How well do first-principles methods describe tetragonal TiIr?

Lattice constant a
- lab: 2.948 Å (diffraction)
- calculated, PBEsol: 2.899 Å
- calculated, r²SCAN: 2.924 Å

Volume
- lab: 15.21 Å³/atom (diffraction)
- lab: 14.74 Å³/atom (diffraction)
- calculated, LDA: 14.27 Å³/atom
- calculated, OFR2: 14.71 Å³/atom
- calculated, HSE12s+SOC: 14.68 Å³/atom
- calculated, GAM: 14.95 Å³/atom
- calculated, PBEsol: 14.6 Å³/atom
- calculated, HSEsol: 14.44 Å³/atom
- calculated, MS2: 14.71 Å³/atom
- calculated, WC: 14.69 Å³/atom
- calculated, PBE: 15.1 Å³/atom
- calculated, vdW-DF-cx: 14.73 Å³/atom
- calculated, PET-OMat-S (machine-learned potential): 15.1 Å³/atom
- calculated, HSE06: 14.75 Å³/atom
- calculated, r²SCAN: 14.87 Å³/atom
- calculated, MACE-MPA-0 (machine-learned potential): 14.91 Å³/atom

Lattice constant c
- lab: 3.468 Å (tetragonally distorted CsCl type)
- calculated, r²SCAN: 3.488 Å
- calculated, PBEsol: 3.473 Å